Computed values

## orthorhombic lanthanum scandate
LDA results
volume: 13 Å³ per atom
measured: volume = 13.31 Å³/atom (diffraction)

## IrCoMo6 [Pm-3, cubic], (111)-plane biaxial strain: +1.5%, cell clamped out of plane
PBE results
density of states within about 0.2 eV of the Fermi level: 1.256 states/eV per atom
spin polarisation near the Fermi level: -11.65 %
largest spin moment on one atom: 1.300 μB
energy relative to the unstrained cell: 11.18 meV/atom
mean in-plane stress, positive in tension: 7.999 GPa

## AlBN2 [P3m1, trigonal]
PBEsol results
volume: 8 Å³ per atom

## rock-salt SnS [Fm-3m]
HSE06 results
remark: doubtful: the k-points may have missed a band edge, or a crossing of bands
computed smallest direct gap: 0.295 eV
measured: SnS (orthorhombic, Pnma): smallest direct gap = 1.3 eV

## 4H-silicon carbide
WC results
volume: 11 Å³ per atom
measured: SiC (27-layer polytype, R3m): volume = 10.34 Å³/atom (diffraction)

## Pb3Si3N8 [P-6, hexagonal]
PBEsol results
remark: doubtful: the gap is so narrow that the bands may be crossed or inverted
computed smallest direct gap: 0.076 eV

## InCuLiS3 [Imm2, orthorhombic], at 1.5 GPa
PET-OMAD-S (machine-learned potential) results
volume: 18 Å³ per atom

## In2TeSe [R3m, rhombohedral]
r²SCAN+D3(BJ) results
formation energy: -0.5 eV per atom